1. Ag2ZnSiO4 (Pc): HSE a 5.472 Å, b-axis lattice constant 5.543 Å, lattice constant c 8.817 Å, density 5.863 g/cm^3, average nearest-neighbor distance ⟨dNN⟩ 1.855 Å, lattice parameter β (conventional cell) 127.8 ° [observed: a = 5.42 Å (powder X-ray diffraction, on the paper's own axes)]
2. Ir3S8 (R-3), P substituting for S (4-fold site), 1 in 24: r²SCAN a 8.016 Å, lattice constant c 9.844 Å, mean dopant–neighbour distance over the 4 closest atoms 2.309 Å, per-atom volume change ΔV/V0 -0.513 %
3. GaSe, sheet: r²SCAN a 3.767 Å, vertical height h between the lowest and highest atoms 4.754 Å
4. Ni2PtF8, (001)-oriented film, about 8 Å thick (on the ordered crystal's own axes): GGA-PBEsol (remark: not the ground state) a 6.652 Å, b-axis lattice constant 9.253 Å, average nearest-neighbor distance ⟨dNN⟩ 1.947 Å, vertical height h between the lowest and highest atoms 6.746 Å
5. YFeB (P4/nmm): GGA-PBEsol a 3.513 Å, lattice constant c 7.558 Å
6. InSiTe3 (P-31m): r²SCAN+D3(BJ) a 7.074 Å, lattice constant c 7.213 Å
7. HfCo2NiSi5 (P3m1): r²SCAN a 3.855 Å, lattice constant c 9.672 Å
8. TaRh2Al, (110)-oriented film, about 10 Å thick: GGA-PBEsol a 4.064 Å, b-axis lattice constant 6.902 Å, average nearest-neighbor distance ⟨dNN⟩ 2.590 Å, vertical height h between the lowest and highest atoms 8.414 Å
9. Ba8Pd3Cu (R-3m): r²SCAN a 9.268 Å, lattice constant c 22.77 Å
10. ZnBr2 (zinc dibromide) (I-42d): r²SCAN a 5.819 Å, lattice constant c 10.67 Å
11. V2Ir3Zn (P4/mmm), Al substituting for Zn, 1 in 4: r²SCAN a 2.795 Å, lattice constant c 10.48 Å, mean dopant–neighbour distance over the 12 closest atoms 2.698 Å, per-atom volume change ΔV/V0 -0.183 %
12. MgZn2O3 (P2_1/m), Li at the Zn position (Li_Zn) (site 2 of 2), 1 in 8: r²SCAN a 5.163 Å, b-axis lattice constant 2.997 Å, lattice constant c 7.329 Å, mean dopant–neighbour distance over the 6 closest atoms 2.148 Å, per-atom volume change ΔV/V0 -1.607 %
13. Sc6Sb2P (P-62m): r²SCAN a 7.576 Å, lattice constant c 3.904 Å
14. Ta2Mo (I4/mmm): r²SCAN a 3.230 Å, lattice constant c 9.840 Å, density 14.81 g/cm^3, average nearest-neighbor distance ⟨dNN⟩ 2.769 Å, smallest interatomic separation 2.769 Å
15. Nb5Se2 (I4/mmm): r²SCAN+D3(BJ) a 3.354 Å, lattice constant c 23.20 Å, density 7.925 g/cm^3, average nearest-neighbor distance ⟨dNN⟩ 2.732 Å, mean interlayer d-spacing 11.60 Å
16. BaTiO3 (C2221), P substituting for O (site 3 of 5), 1 in 18: r²SCAN a 5.875 Å, b-axis lattice constant 9.959 Å, lattice constant c 14.41 Å, mean dopant–neighbour distance over the 2 closest atoms 2.482 Å, per-atom volume change ΔV/V0 5.468 %